Calculated properties

We ran r2SCAN+U on calcium tungsten fluoride (CaWF6) (No. 148) (remark: without LO-TO splitting) and found that its maximum zone-center phonon frequency (no LO-TO splitting) is 638 cm⁻¹.

When ZnMoN2 (P63/mmc) (at 600 K) is calculated with r2SCAN, the cutoff frequency for 50% of the phonon heat transport is 185 cm⁻¹ and the cutoff frequency for 90% of the phonon heat transport is 317 cm⁻¹.

When SrPtO3 (Cmcm) is calculated with r2SCAN, the E above hull is 0.0 meV atom⁻¹, the cohesive energy (E_coh) is 4.92 eV atom⁻¹, the ρ is 8.82 g/cm3 and the formation energy with SOC is -1.740 eV atom⁻¹.

We ran r2SCAN on La2Si3O9 (No. 176) and found that its low-frequency dielectric constant is 9.1.

We ran r2SCAN on B2 CaPd and found that its average self-force constant of Ca is 71 N/m and its average self-force constant of Pd is 38 N/m.

When Ca3Al2N4 (Pnna) (at 600 K) is calculated with r2SCAN, the third-order force as a percentage of the second-order force for classical thermal displacements is 19, the percentage of the inverse lifetime of heat-carrying phonons due to four-phonon collisions is 12 and the coherence contribution to lattice thermal conductivity in percent is 38.

We ran HSE06 on Na6Pb3P4S16 (No. 160) and found that its ε_inf is 4.92, its refr. index is 2.22, its linear birefringence is 0.103, its sub-bandgap reflectance is 0.143 and its optical polarizability is 92.0 Å³ per formula unit.

When LaCOB (No. 8) is calculated with r2SCAN, the position of the strongest Raman peak is 345 cm⁻¹, the percentage share of the strongest Raman line in the spectrum's area is 15, the scattering efficiency per unit path length and solid angle of the strongest Raman peak is 14 ×10⁻⁹ per cm per sr, the differential Raman cross section per unit volume summed over all lines is 98 ×10⁻⁹ per cm per sr and the mean optical dielectric constant is 3.05.

When Tl3VF6 (R-3m) is calculated with r2SCAN+U and HSE06, the highest polar longitudinal optical phonon frequency is 552 cm⁻¹.

We ran r2SCAN with spin–orbit coupling on hole-type charge carriers in Sr3SiO (No. 62) (remark: The undoped crystal's own electrons and holes change the coefficient by 10 μV/K or more up to 10¹⁸ per cm³ at 600 K and up to 10¹⁹ at 900 K, and the second set's often at heavier doping and lower temperature too. Those values hang on the gap, and on giving electrons and holes the same relaxation time. r2SCAN usually makes a gap too narrow. HSE06 gives these bands a gap of 0.71 eV) and found that its thermopower at 300 K for a doping level of 1e+18 cm⁻³ is 437 μV/K, its thermopower at 300 K for a doping level of 1e+19 cm⁻³ is 250 μV/K, its thermopower at 300 K for a doping level of 1e+20 cm⁻³ is 100 μV/K and its thermopower at 300 K for a doping level of 1e+21 cm⁻³ is 21 μV/K.

When SnSe2 (P-3m1) is measured, the electronic permittivity is 9.4 (along c). We ran r2SCAN+rVV10 and r2SCAN on 1T-tin(IV) selenide and found that its mean optical dielectric constant is 9.21.

When holes in Ca2MgMoN4 (Pmn21) is calculated with HSE06 with spin–orbit coupling, the maximum power factor divided by relaxation time at 300 K is 7.8 ×10¹⁰ W/(m K² s), the maximum power factor divided by relaxation time at 600 K is 17 ×10¹⁰ W/(m K² s) and the maximum power factor divided by relaxation time at 900 K is 21 ×10¹⁰ W/(m K² s).

When cesium nickel tribromide (No. 194) (temp. 300 K) is calculated with r2SCAN+U+rVV10, the third-order force as a percentage of the second-order force for classical thermal displacements is 25, the percentage of the inverse lifetime of heat-carrying phonons due to four-phonon collisions is 19 and the coherence contribution to lattice thermal conductivity in percent is 9.

We ran r2SCAN+U on cobalt chromium fluoride (CoCrF6) (No. 2) (temp. 600 K) and found that its κL is 4.8 W m⁻¹ K⁻¹, its monoisotopic lattice thermal conductivity is 4.8 W m⁻¹ K⁻¹, its polycrystalline lattice thermal conductivity (100 nm grain size) is 4.2 W m⁻¹ K⁻¹, its thermal diffusivity of the lattice is 1.4 mm²/s, its volumetric heat capacity at constant volume is 3.38 MJ/(m³ K) and its heat-capacity-weighted anharmonic phonon linewidth as a percentage of frequency is 4.7.

When marcasite-type OsP2 (Pnnm) (at 300 K) is calculated with r2SCAN, the κL along a in a single 100 nm grain is 15 W m⁻¹ K⁻¹, the lattice contribution to the thermal conductivity along b within one grain of size 100 nm is 16 W m⁻¹ K⁻¹ and the κL ∥ c (within one 100 nm grain) is 18 W m⁻¹ K⁻¹.

When mercury zinc selenide (HgZn2Se3) (No. 9) is calculated with r2SCAN+rVV10, the NN Zn–Se separation is 2.43 Å and the NN Hg–Se separation is 2.65 Å.

When K2MgB4N4H20 (No. 88) is calculated with r2SCAN (remark: has imaginary modes), the highest phonon frequency ω_max is 3499 cm⁻¹ and the highest long-wavelength LO phonon frequency ωLO is 3499 cm⁻¹.

We ran r2SCAN on hafnium iron germanide (HfFe6Ge6) (No. 191) and found that its ⟨ωph⟩ is 189 cm⁻¹, its equivalent Debye temperature for the first phonon frequency moment is 362 K, its widest gap in the phonon density of states is 0 cm⁻¹, its zero-point energy is 35.1 meV atom⁻¹ and its cv at 298 K is 0.317 kJ/(kg K).

We ran r2SCAN with spin–orbit coupling on n-type carriers in copper magnesium tin selenide (No. 111) (remark: The undoped crystal's own electrons and holes change the coefficient by 10 μV/K or more up to 10¹⁹ per cm³ at 300 K, up to 10²⁰ at 600 K and up to 10²⁰ at 900 K, and the second set's often at heavier doping and lower temperature too. Those values, of which some even have their sign reversed, hang on the overlap, and on giving electrons and holes the same relaxation time. r2SCAN can close a real gap. HSE06 gives these bands a gap of 0.40 eV) and found that its thermopower at 900 K for a doping level of 1e+18 cm⁻³ is -11 μV/K, its thermopower at 900 K for a doping level of 1e+19 cm⁻³ is -16 μV/K and its thermopower at 900 K for a doping level of 1e+20 cm⁻³ is -54 μV/K.

When electrons in thortveitite-type Ca2As2O7 (C2/m) is calculated with HSE06 with spin–orbit coupling, the maximum power factor divided by relaxation time at 300 K is 3.0 ×10¹⁰ W/(m K² s), the maximum power factor divided by relaxation time at 600 K is 8.1 ×10¹⁰ W/(m K² s) and the maximum power factor divided by relaxation time at 900 K is 14 ×10¹⁰ W/(m K² s).

We ran r2SCAN+U with spin–orbit coupling on n-type carriers in lanthanum cobalt aluminum oxide (La2CoAlO6) (No. 148) and found that its thermopower at 600 K for a doping level of 1e+18 cm⁻³ is -718 μV/K, its thermopower at 600 K for a doping level of 1e+19 cm⁻³ is -520 μV/K, its thermopower at 600 K for a doping level of 1e+20 cm⁻³ is -324 μV/K and its thermopower at 600 K for a doping level of 1e+21 cm⁻³ is -142 μV/K.

When RbSc3F10 (Pmma) is calculated with r2SCAN, the position of the strongest infrared absorption band is 384 cm⁻¹, the IIR of the strongest band is 1128 km/mol, the total integrated IR intensity is 6016 km/mol and the highest polar longitudinal optical phonon frequency is 649 cm⁻¹.

We ran r2SCAN on AuAlS2 (R-3m) (at 300 K) and found that its κL is 17 W m⁻¹ K⁻¹, its monoisotopic lattice thermal conductivity is 17 W m⁻¹ K⁻¹, its polycrystalline lattice thermal conductivity (100 nm grain size) is 9.3 W m⁻¹ K⁻¹, its thermal diffusivity of the lattice is 9.1 mm²/s, its volumetric heat capacity at constant volume is 1.86 MJ/(m³ K) and its heat-capacity-weighted anharmonic phonon linewidth as a percentage of frequency is 1.6.

We ran r2SCAN on zirconium titanium nickel antimonide (Zr2TiNi4Sb4) (No. 121) and found that its highest polar longitudinal optical phonon frequency is 271 cm⁻¹.